Calculated properties

Calculations on TaFeAs2 [Pnma] with r2SCAN+rVV10 yield a formation energy of -0.14 eV per atom. Calculations on HfZrWAu [P4/nmm] with DFT-r2SCAN yield a formation energy of -0.26 eV per atom. Calculations on Cs₂RbIn₆ [P4/mmm] with DFT-r2SCAN yield a formation energy of -0.24 eV per atom. With DFT-r2SCAN, we obtain for CoSn₂Si₂ [Pmmn] a formation energy of -0.12 eV per atom. With DFT-r2SCAN, we obtain for Ta₂NbO₈ [P-1] a formation energy of -2.85 eV per atom. With DFT-r2SCAN, we obtain for K₂PtAs₂ [Cmcm] a formation energy of -0.62 eV per atom. With DFT-HSE06, we obtain for Fe₃GaO₆ [Pna2₁] a formation energy of -1.80 eV per atom. Calculations on Cu₃GaO₆ [Ia-3] with DFT-r2SCAN yield a formation energy of -0.88 eV per atom. Calculations on GdZn3O4 [P21/m] with DFT-r2SCAN yield a formation energy of -2.11 eV per atom. Calculations on RbNbO₃ [R3m] with DFT-r2SCAN yield a formation energy of -2.70 eV per atom. Calculations on CaGe2Bi2 [R-3m] with DFT-r2SCAN yield a formation energy of -0.14 eV per atom. Calculations on SrNbVO₆ [Pna2₁] with DFT-r2SCAN yield a formation energy of -2.98 eV per atom. With r2SCAN+U, we obtain for CuFeSc₂O₆ [Amm2] a formation energy of -2.49 eV per atom. With DFT-r2SCAN, we obtain for Sr₄O₂(SO₄)S [P-1] a formation energy of -2.55 eV per atom. Calculations on InTi3N5 [P-1] with DFT-r2SCAN yield a formation energy of -1.26 eV per atom. Calculations on Zr2WSe7 [P21/m] with r2SCAN+rVV10 yield a formation energy of -1.09 eV per atom. With DFT-r2SCAN, we obtain for Sc₄CS₃ [C2/m] a formation energy of -1.88 eV per atom. Calculations on Mn₈Si [P2₁/m] with DFT-r2SCAN yield a formation energy of -0.09 eV per atom. Calculations on LaYC₂ [Pmn2₁] with DFT-PBEsol yield a formation energy of -0.22 eV per atom. With r2SCAN+rVV10, we obtain for SmBiMoO₅ [C2/m] a formation energy of -2.42 eV per atom. With r2SCAN+U, we obtain for Y₂Cu₂O₅ [Pbam] a formation energy of -2.43 eV per atom. In the lab, Y2Cu2O5 (Pna21) shows a formation enthalpy of -2210 kJ/mol, or -2.545 eV/atom (powder, 298.15 K). With r2SCAN+rVV10, we obtain for Mg₂GaPN₄ [Pc] a formation energy of -1.06 eV per atom. Calculations on Sr2YBiSe5 [Cmc21] with DFT-r2SCAN yield a formation energy of -1.76 eV per atom. With r2SCAN+rVV10, we obtain for Sn₂NbSiS₆ [P-1] a formation energy of -0.77 eV per atom.